DFT results

formula & symmetry & system & functional & atomic volume [Å3/atom] & measured \\
\hline
Be4BO4N & Cmc21 & - & DFT (r2SCAN) & 6.6 & - \\
Au2SnO4 & Amm2 & - & r2SCAN+rVV10 & 14.4 & - \\
tetragonal CuMnVSe$_{4}$ & P4$_{1}$22 & - & r2SCAN+rVV10 & 19.8 & - \\
triclinic Na$_{2}$RhSiSe$_{5}$ & P-1 & no spin & r2SCAN+rVV10 & 23.6 & - \\
Mo2SiO5 & R32 & - & hybrid DFT (HSE06) & 12.2 & - \\
rhombohedral La$_{3}$ScGe$_{3}$ & R3c & - & DFT (r2SCAN) & 27.2 & - \\
monoclinic Mg$_{3}$InN$_{3}$ & P2/m & - & DFT (r2SCAN) & 13.5 & - \\
monoclinic BiFeO$_{3}$ & Pm & - & hybrid DFT (HSE06) & 13.6 & BiFeO3 (R3c): volume 12.40 Å³/atom (10 K, diffraction) \\
monoclinic La$_{2}$MgPtSe$_{5}$ & P2$_{1}$/c & - & r2SCAN+rVV10 & 25.4 & - \\
orthorhombic Hf$_{2}$PtAl & Amm2 & - & DFT (r2SCAN) & 18.8 & - \\
ZnHfRuO6 & Pna21 & - & DFT (r2SCAN) & 12.7 & - \\
tetragonal Sc$_{2}$HfSi & P4$_{2}$/n & - & DFT (r2SCAN) & 20.7 & - \\
MoRu2Cu & Fm-3m & - & DFT (r2SCAN) & 13.7 & - \\
cubic LaPtCu$_{4}$ & F-43m & - & DFT (r2SCAN) & 15.3 & - \\
triclinic HfP$_{2}$Se$_{7}$ & P1 & - & r2SCAN+rVV10 & 26.5 & - \\
tetragonal ordered Hg$_{0.25}$Cd$_{0.75}$Te & I-42m & - & r2SCAN+rVV10 & 34.7 & - \\
Sc2Ni & I4/mmm & - & DFT (r2SCAN) & 19.1 & - \\
monoclinic Lu$_{2}$RuO$_{5}$ & P2$_{1}$/c & - & hybrid DFT (HSE06) & 12.0 & - \\
tetragonal MnAlZrO$_{5}$ & P4mm & - & r2SCAN+U & 12.8 & - \\
ScHfSi & Fmmm & - & DFT (r2SCAN) & 19.2 & - \\
trigonal Cu$_{2}$VO$_{3}$ & P-3 & - & r2SCAN+U & 10.2 & - \\
orthorhombic Zr$_{2}$TiO$_{6}$ & Pbcn & - & DFT (r2SCAN) & 10.9 & - \\
tetragonal TiMoSi$_{2}$ & P4/mbm & - & DFT (r2SCAN) & 14.4 & - \\
monoclinic ScFe & P2$_{1}$/m & - & DFT (r2SCAN) & 17.2 & - \\